First-principles data

compound  symmetry  case  theory  result  lab value
CuInF4  C2/m  -0.8% biaxial strain in the (001) plane  PBEsol  length of lattice vector a 6.852 angstrom; c-axis length 3.363 angstrom; density ρ 5.061 g/cm^3; ⟨dNN⟩ 2.049 angstrom; shortest bond length from In to its first coordination sphere 2.078 angstrom; longest In bond length in the first coordination shell 2.152 angstrom  -
orthorhombic Ba2InSbSe5  Cmc2_1, No. 36  +2.25% uniaxial strain along [001]  PBEsol  length of lattice vector a 4.253 angstrom; lattice constant b 18.75 angstrom; c-axis length 13.29 angstrom; density ρ 5.677 g/cm^3; ⟨dNN⟩ 2.775 angstrom; shortest bond length from In to its first coordination sphere 2.558 angstrom  Ba2InSbSe5 (Cmc21): a = 4.305, b = 18.968, c = 13.034 Å (153 K, diffraction, on the paper's own axes); unstrained Ba2InSbSe5 (orthorhombic): density 5.65 g/cm³ (153 K, calculated from X-ray cell)
orthorhombic In3P2As  Imm2, No. 44  -  PBE  length of lattice vector a 4.269 angstrom; lattice constant b 12.80 angstrom; c-axis length 6.029 angstrom; density ρ 4.852 g/cm^3; ⟨dNN⟩ 2.595 angstrom  -
monoclinic YScAlN3  C2/m, No. 12  at 1.5 GPa  PBE  length of lattice vector a 10.66 angstrom; lattice constant b 3.255 angstrom; c-axis length 8.876 angstrom; density ρ 4.798 g/cm^3; ⟨dNN⟩ 2.103 angstrom; shortest bond length from Y to its first coordination sphere 2.310 angstrom  -
tetragonal BaAl4  I4/mmm, No. 139  +3% biaxial strain in the (001) plane  LDA  length of lattice vector a 4.611 angstrom; c-axis length 10.92 angstrom; density ρ 3.508 g/cm^3; ⟨dNN⟩ 2.837 angstrom; shortest bond length from Ba to its first coordination sphere 3.516 angstrom; longest Ba bond length in the first coordination shell 3.573 angstrom  unstrained BaAl4 (I4/mmm): density 3.54 g/cm³ (X-ray density); unstrained BaAl4 (body-centred tetragonal BaAl4 type, I4/mmm): a = 4.566, c = 11.278 Å
rhombohedral ordered In0.2Al0.8P  R3m, No. 160  +1% uniaxial strain along [0001]  PBEsol  length of lattice vector a 3.916 angstrom; c-axis length 48.59 angstrom; density ρ 2.915 g/cm^3; ⟨dNN⟩ 2.389 angstrom; shortest bond length from In to its first coordination sphere 2.479 angstrom; longest In bond length in the first coordination shell 2.551 angstrom  -
tetragonal ordered Hf0.5Zr0.5O2  P-4m2, No. 115  +1.5% biaxial strain in the (001) plane  PBEsol  length of lattice vector a 3.623 angstrom; c-axis length 5.124 angstrom; density ρ 8.240 g/cm^3; ⟨dNN⟩ 2.081 angstrom; shortest bond length from Hf to its first coordination sphere 2.076 angstrom; longest Hf bond length in the first coordination shell 2.076 angstrom  -
tetragonal KLi2BN2  I4/mmm, No. 139  +1% biaxial strain in the (110) plane  LDA  length of lattice vector a 3.840 angstrom; c-axis length 9.083 angstrom; density ρ 2.276 g/cm^3; ⟨dNN⟩ 1.830 angstrom; shortest bond length from N to its first coordination sphere 1.338 angstrom; longest N bond length in the first coordination shell 1.338 angstrom  -
tetragonal BaPbSn2O6  P4/mmm, No. 123  -  PBEsol  length of lattice vector a 4.107 angstrom; c-axis length 8.204 angstrom; density ρ 8.136 g/cm^3; ⟨dNN⟩ 2.216 angstrom; shortest bond length from Ba to its first coordination sphere 2.904 angstrom; longest Ba bond length in the first coordination shell 2.919 angstrom  -
LaYCo4P4  C2/m  -2% biaxial strain in the (001) plane  PBE  length of lattice vector a 10.21 angstrom; lattice constant b 3.822 angstrom; c-axis length 7.873 angstrom; density ρ 6.836 g/cm^3; ⟨dNN⟩ 2.381 angstrom; shortest bond length from Co to its first coordination sphere 2.221 angstrom  -
hexagonal MgCr6Al2GaAs3  P-6m2, No. 187  -  PBE  length of lattice vector a 5.002 angstrom; c-axis length 8.480 angstrom; density ρ 6.187 g/cm^3; ⟨dNN⟩ 2.553 angstrom; shortest bond length from Mg to its first coordination sphere 2.833 angstrom; longest Mg bond length in the first coordination shell 3.260 angstrom  -
tetragonal ordered Hf0.75Zr0.25O2  P-4m2, No. 115  +2% biaxial strain in the (110) plane  PBE  length of lattice vector a 3.619 angstrom; c-axis length 10.69 angstrom; density ρ 8.952 g/cm^3; ⟨dNN⟩ 2.066 angstrom; shortest bond length from Zr to its first coordination sphere 2.074 angstrom; longest Zr bond length in the first coordination shell 2.074 angstrom  -
trigonal LuTiSO6  P312, No. 149  -  PBE  length of lattice vector a 4.949 angstrom; c-axis length 4.685 angstrom; density ρ 5.863 g/cm^3; ⟨dNN⟩ 1.849 angstrom  -
Pt2Ru2GeSi3  Pm  +3% biaxial strain in the (001) plane  r2SCAN  length of lattice vector a 5.839 angstrom; lattice constant b 3.296 angstrom; c-axis length 6.234 angstrom; density ρ 10.37 g/cm^3; ⟨dNN⟩ 2.441 angstrom; shortest bond length from Si to its first coordination sphere 2.421 angstrom  -
orthorhombic Na2AgCuO4  Amm2, No. 38  +1% biaxial strain in the (100) plane  PBE  length of lattice vector a 5.653 angstrom; lattice constant b 3.774 angstrom; c-axis length 11.25 angstrom; density ρ 3.892 g/cm^3; ⟨dNN⟩ 2.017 angstrom; shortest bond length from Na to its first coordination sphere 2.373 angstrom  -
rhombohedral ordered Sc0.2Ga0.4Al0.4N  R3m, No. 160  at 5 GPa  PBEsol  length of lattice vector a 3.160 angstrom; c-axis length 39.07 angstrom; density ρ 4.547 g/cm^3; ⟨dNN⟩ 1.916 angstrom; shortest bond length from N to its first coordination sphere 1.876 angstrom; longest N bond length in the first coordination shell 2.099 angstrom  -
rhombohedral ordered In0.25Ga0.75P  R3m, No. 160  +2.4% uniaxial strain along [1-100]  PBE  length of lattice vector a 4.036 angstrom; c-axis length 38.88 angstrom; density ρ 4.130 g/cm^3; ⟨dNN⟩ 2.403 angstrom; shortest bond length from P to its first coordination sphere 2.374 angstrom; longest P bond length in the first coordination shell 2.571 angstrom  -
α-cesium chloride  Pm-3m, No. 221  -  PBEsol  length of lattice vector a 4.063 angstrom; density ρ 4.169 g/cm^3; ⟨dNN⟩ 3.518 angstrom; shortest bond length from Cl to its first coordination sphere 3.518 angstrom; longest Cl bond length in the first coordination shell 3.518 angstrom  a = 4.11 Å (CsCl type, 298 K), density 3.988 g/cm³ (CsCl type)
ScGa3N4  Pm-3m  -  PBE  length of lattice vector a 4.357 angstrom; density ρ 6.226 g/cm^3; ⟨dNN⟩ 2.179 angstrom  -
monoclinic NbW2Mo  Pm, No. 6  +1.5% uniaxial strain along [100]  r2SCAN  length of lattice vector a 2.805 angstrom; lattice constant b 4.489 angstrom; c-axis length 5.286 angstrom; density ρ 14.11 g/cm^3; ⟨dNN⟩ 2.749 angstrom; shortest bond length from Mo to its first coordination sphere 2.748 angstrom  -
4H-Si  P63/mmc  -  PBEsol  length of lattice vector a 3.836 angstrom; c-axis length 12.59 angstrom; density ρ 2.326 g/cm^3; ⟨dNN⟩ 2.350 angstrom  a = 3.84, c = 12.59 Å (4H, single crystal, X-ray diffraction); Si (diamond cubic, Fd-3m): density 2329 kg/m³ (298 K)
rhombohedral MnFeCo3Ni3  R-3m, No. 166  +0.8% biaxial strain in the (0001) plane  PBEsol  length of lattice vector a 4.961 angstrom; c-axis length 12.09 angstrom; density ρ 8.966 g/cm^3; ⟨dNN⟩ 2.472 angstrom; shortest bond length from Fe to its first coordination sphere 2.472 angstrom; longest Fe bond length in the first coordination shell 2.481 angstrom  -
tetragonal ScMn5Sn2C2  I4/mmm, No. 139  -0.75% biaxial strain in the (110) plane  PBE  length of lattice vector a 5.766 angstrom; c-axis length 8.511 angstrom; density ρ 6.821 g/cm^3; ⟨dNN⟩ 2.223 angstrom; shortest bond length from Mn to its first coordination sphere 2.023 angstrom; longest Mn bond length in the first coordination shell 2.059 angstrom  -
ZrTi6PtSi8  Pm  -  r2SCAN  length of lattice vector a 5.020 angstrom; lattice constant b 3.683 angstrom; c-axis length 13.11 angstrom; density ρ 5.467 g/cm^3; ⟨dNN⟩ 2.490 angstrom; β angle of the conventional unit cell 90.94 °  -
tetragonal TbGd4Tl3  I4/mcm, No. 140  -  PBE+U  length of lattice vector a 12.34 angstrom; c-axis length 6.227 angstrom  -
HfZrTi2O8  C222  +1% biaxial strain in the (100) plane  r2SCAN  length of lattice vector a 5.442 angstrom; lattice constant b 10.22 angstrom; c-axis length 5.562 angstrom; density ρ 5.300 g/cm^3; ⟨dNN⟩ 1.990 angstrom; shortest bond length from Zr to its first coordination sphere 2.038 angstrom  -
tetragonal ordered Cs0.5K0.5NiF3  P4/mmm, No. 123  -  PBE+U  length of lattice vector a 5.882 angstrom; c-axis length 4.130 angstrom  -
rhombohedral Ho2Fe17C3  R-3m, No. 166  -  PBE  length of lattice vector a 8.593 angstrom; c-axis length 12.49 angstrom  -
cubic nickel germanate  Fd-3m, No. 227  -  PBEsol  length of lattice vector a 8.200 angstrom; density ρ 6.121 g/cm^3; ⟨dNN⟩ 1.866 angstrom; shortest bond length from Ge to its first coordination sphere 1.797 angstrom; longest Ge bond length in the first coordination shell 1.797 angstrom  a = 8.22 Å (spinel)
orthorhombic Re3C  Cmcm, No. 63  at 6 GPa  PBE  length of lattice vector a 2.793 angstrom; lattice constant b 9.256 angstrom; c-axis length 7.593 angstrom; density ρ 19.31 g/cm^3; ⟨dNN⟩ 2.155 angstrom  -
trigonal Mg3H4Se5  P-3m1, No. 164  at 2 GPa  PBE+D3(BJ)  length of lattice vector a 4.004 angstrom; c-axis length 14.60 angstrom; density ρ 3.865 g/cm^3; ⟨dNN⟩ 1.879 angstrom; shortest bond length from Mg to its first coordination sphere 2.636 angstrom; longest Mg bond length in the first coordination shell 2.779 angstrom  -
orthorhombic MnNiGe  Pnma, No. 62  -  PBE  length of lattice vector a 6.024 angstrom; lattice constant b 3.664 angstrom; c-axis length 7.102 angstrom; density ρ 7.892 g/cm^3; ⟨dNN⟩ 2.395 angstrom; shortest bond length from Mn to its first coordination sphere 2.534 angstrom  a = 6.041, b = 3.717, c = 7.078 Å (100 K, synchrotron powder XRD, on the paper's own axes)